tetragonal lithium cadmium aluminum selenide (LiCd2AlSe4) (I-4, No. 82) / DFT (PBEsol) / electron band mass 0.16 m_e
orthorhombic ordered In0.375Ga0.625P0.625As0.375 (Pmm2, No. 25) / DFT (PBEsol) / electron band mass 0.05 m_e
orthorhombic LiCN (Pnma, No. 62), +1.2% [001]/[010] shear strain / HSE06 hybrid DFT / electron band mass 1.33 m_e
zinc-blende CdSe (F-43m, No. 216) / AM05 / electron band mass 0.06 m_e; vs experimental value: CdSe (F-43m): electron mass = 0.119 m_e (film, doped, 10.5 nm, 4.2 K, cyclotron resonance)
Cs2Ag2ZrSe4 (C222) / GAM / electron band mass 0.36 m_e
NaGaO2 (R-3m) / DFT (PBEsol) / electron band mass 0.25 m_e
monoclinic C5H5ClIAs (P21/m, No. 11), under 2 GPa pressure / rVV10 (remark: doubtful) / electron band mass 1.44 m_e
rhombohedral ordered AlP0.2Sb0.8 (R3m, No. 160) / HSE06 hybrid DFT / electron band mass 0.18 m_e
rhombohedral ordered Mg0.25Cd0.5Zn0.25Te (R3m, No. 160), -1.5% equibiaxial strain in (0001) / r2SCAN meta-GGA / electron band mass 0.13 m_e
cinnabar (HgS) (P3221), +3% shear strain between [1-100] and [11-20] / r²SCAN+D3(BJ) / electron band mass 0.59 m_e; vs experimental value: unstrained HgS (zinc blende, F-43m): electron mass = 0.05 m_e
trigonal Hf2SnS5Se (P3m1, No. 156), (0001)-plane biaxial strain: +3%, cell clamped out of plane / HSE06+D3 / electron band mass 0.57 m_e
monoclinic Ga2TeSe4 (C2/m, No. 12) / SCAN / electron band mass 0.39 m_e
double perovskite Ba2YSbO6, +2.25% [110]/[001] shear strain / r2SCAN meta-GGA / electron band mass 0.43 m_e
rhombohedral lithium lutetium sulfide (LiLuS2) (R-3m, No. 166), -1.5% equibiaxial strain in (0001) / SCAN / electron band mass 0.43 m_e
monoclinic C7H3IN4 (P21, No. 4) / rVV10 / electron band mass 5.42 m_e
rhombohedral calcium nickel bromide (CaNiBr6) (R-3, No. 148) / r²SCAN+rVV10 (remark: doubtful) / electron band mass 2.48 m_e
monoclinic C8H8I4 (P21/c, No. 14) / HSE06+D3(BJ) / electron band mass 1.62 m_e
orthorhombic calcium sulfide (CaS2) (Pna21, No. 33) / mBJ / electron band mass 0.94 m_e
tetragonal CSe2 (P42/mnm, No. 136), under 1.5 GPa pressure / HLE17 (remark: doubtful) / electron band mass 1.17 m_e
trigonal ordered Ga0.75Al0.25Se0.625S0.375 (P3m1, No. 156) / rev-vdW-DF2 / electron band mass 0.64 m_e
trigonal CaAt2 (P-3m1, No. 164), (0001)-plane biaxial strain: +3%, cell clamped out of plane / DFT-LDA / electron band mass 0.21 m_e
Mg5BeS3Se3 (P3m1) / DFT (PBEsol) / electron band mass 0.23 m_e
elpasolite Rb2KYF6 (Fm-3m, No. 225) / DFT-LDA / electron band mass 0.53 m_e
trigonal hafnium platinum sulfide (HfPt2S6) (P-31m, No. 162) / rev-vdW-DF2 / electron band mass 0.99 m_e
monoclinic cesium zinc iodide (CsZn2I5) (C2, No. 5) / AM05 / electron band mass 0.37 m_e
NaSr2Fe2N3 (C2/c), -4.5% uniaxial strain along [100], other dimensions held / r2SCAN meta-GGA / electron band mass 1.52 m_e
monoclinic C10H4Br4N2 (Cc, No. 9), under 6 GPa pressure / HSE06+D3(BJ) / electron band mass 1.92 m_e
monoclinic titanium sulfide (TiS3) (P21/m, No. 11) / r²SCAN+D3(BJ) / electron band mass 0.87 m_e
MgCd2Zn2O5 (Cm) / AM05 / electron band mass 0.13 m_e
LiAlS2 (I-42d) / HSE06 hybrid DFT / electron band mass 0.42 m_e
trigonal ordered Hf0.8Zr0.2S1.8Se0.2 (P3m1, No. 156) / SCAN / electron band mass 0.76 m_e
cubic Sr6N2BiAs (Fm-3m, No. 225), fixed Sr6N2BiSb cell / r2SCAN meta-GGA / electron band mass 0.26 m_e